How well do first-principles methods describe PH4I (P4/nmm)?

Lattice constant a. Calculations give 6.33 Å with HSE06+D3 and 6.257 Å with r2SCAN+D3(BJ). Measurements give 6.35 Å (PbO type), 6.34 Å (tetragonal) and 6.353 Å (tetragonal).

Lattice constant c. Calculations give 4.625 Å with r2SCAN+D3(BJ) and 4.622 Å with HSE06+D3. Measurements give 4.63 Å (B25), 4.64 Å (PbO type), 4.62 Å and 4.629 Å (tetragonal).

Formation energy. Calculations give -0.207 eV/atom with r2SCAN+D3(BJ), -0.232 eV/atom with vdW-DF-C09, -0.26 eV/atom with MACE-MPA-0+D3(BJ) (machine-learned potential), -0.208 eV/atom with rVV10 and -0.143 eV/atom with r2SCAN+rVV10. Experiment gives -69.87 kJ/mol, or -0.1207 eV/atom (formation enthalpy, 298 K) and -16.7 kcal/mol, or -0.121 eV/atom (formation enthalpy, 298 K).

Density. Calculations give 2.904 g/cm³ with HSE06+D3 and 2.98 g/cm³ with r2SCAN+rVV10. In the lab it is 2.86 g/cm³ (tetragonal).